formula, space group, case, method, remark, result, experimental value
monoclinic ordered GeSn1.5Si0.5N4, Pm, (100) plane strained biaxially by -0.75%, PBE, doubtful, hole effective mass (harmonic mean over directions) 1.995 mₑ, -
In4PbSiP4, Amm2, -, PET-OMAD-S (machine-learned potential), -, heat of formation 0.10 eV per atom, -
Zn2SSe, Cm, -0.5% biaxial strain in the (100) plane, HSE06@PBE, -, calculated Eg^dir 2.779 eV, -
tetragonal MgGeSi2P4, I-4, -, RPBE, -, calculated band gap 0.00 eV, -
trigonal WVS2Te2, P3m1, (0001) plane strained biaxially by +1.5%, r2SCAN+rVV10, doubtful: it includes the strain energy of another functional's geometry, ΔE vs. the undeformed cell -3.813 meV per atom, -
Mo, Im-3m, at 6 GPa, PBE, -, atomic volume 15.4 Å^3/atom, Mo (Im-3m) at ambient pressure: volume = 15.57 Å³/atom (diffraction)
tetragonal ordered AlP0.4As0.4Sb0.2, I-4m2, -, PBE, -, atomic volume 23.6 Å^3/atom, -
tetragonal Ga3As2Sb, I-4m2, -, r2SCAN, -, atomic volume 24.8 Å^3/atom, -
orthorhombic YScInN3, Imm2, -, PET-MAD-S 1.6+D3(BJ) (machine-learned potential), -, heat of formation -1.44 eV per atom, -
orthorhombic NaZnF3, Cmcm, pressure: 16 GPa, PW91, -, atomic volume 10.1 Å^3/atom, "NaZnF3 (Pnma) at ambient pressure: volume = 11.72 Å³/atom (293 K, diffraction)"
Ta2TiRuO8, P2/m, -, PBE, -, electronic density of states near the Fermi level (within about 0.4 eV) 0.466 states/eV per atom, -
orthorhombic ordered Ta0.5Nb0.5ZrSi2, Pmmm, -, PET-MAD-S 1.6 (machine-learned potential), without LO-TO splitting, highest Γ-point phonon frequency 365 cm-1, -
B1 VC, -, -, rSCAN, -, electronic density of states near the Fermi level (within about 0.2 eV) 0.543 states/eV per atom; avg. Fermi velocity vF 4.845 10⁵ m/s, -
CSi7, Pmm2, at 2 GPa, PBEsol, -, atomic volume 16.8 Å^3/atom, -
zincblende GaAs, F-43m, (001) plane strained biaxially by +1%, bond-order (force field), -, atomic volume 23.0 Å^3/atom, unstrained GaAs (F-43m): volume = 22.59 Å³/atom (diffraction)
Rb2K4Cr2O7, P21/c, -, PBE+U, -, unit-cell edge length a 6.748 Å; length of lattice vector b 9.297 Å; c 11.42 Å; β (conventional cell) 124.1 deg, -
L10 FePd, -, "spin-polarized, FM", WC, -, total magnetic moment per atom 1.62 μB per atom, "FePd (alloy, Fm-3m): saturation moment per atom = 1.685 μB (magnetic induction)"
CaNi2O4, I41/a, +2.4% biaxial strain in the (001) plane, PBEsol, -, total magnetic moment per atom 0.29 μB per atom, -
rhombohedral Y2Sc2InN5, R3m, "-4.5% (11-20) biaxial strain, out-of-plane dimension fixed", PET-OMat-S (machine-learned potential), -, ΔE vs. the undeformed cell 76.70 meV per atom; average in-plane stress (tensile positive) -23.14 GPa, -
monoclinic ordered TiSi0.75Ge0.25, P2/m, (100) plane strained biaxially by +2%, r2SCAN, -, electronic density of states near the Fermi level (within about 0.2 eV) 0.497 states/eV per atom; ΔE vs. the undeformed cell 8.450 meV per atom; average in-plane stress (tensile positive) 4.233 GPa, -
Ni3O4 spinel, -, -, r2SCAN, -, electronic density of states near the Fermi level (within about 0.4 eV) 0.601 states/eV per atom, -
monoclinic ordered Hf0.25Zr0.5Ti0.25O2, P2/m, (001) plane strained biaxially by -1%, r2SCAN, -, unit-cell edge length a 4.736 Å; length of lattice vector b 3.153 Å; c 9.698 Å; density 6.154 g/cm^3; ⟨dNN⟩ 2.031 Å; distance from hafnium to the closest atom in its first coordination shell 2.072 Å, -
tetragonal LaAlO3, I4/mcm, -, MS2, -, calculated Eg^dir 3.854 eV, "LaAlO3 (R-3c): band gap = 5.6 eV (single crystal, optical measurement)"
orthorhombic CaCl2, Pnnm, (100) plane strained biaxially by +1%, PBEsol, -, maximum first-shell bond length around chlorine 2.725 Å; strain perpendicular to the (100) plane -1.160 %, -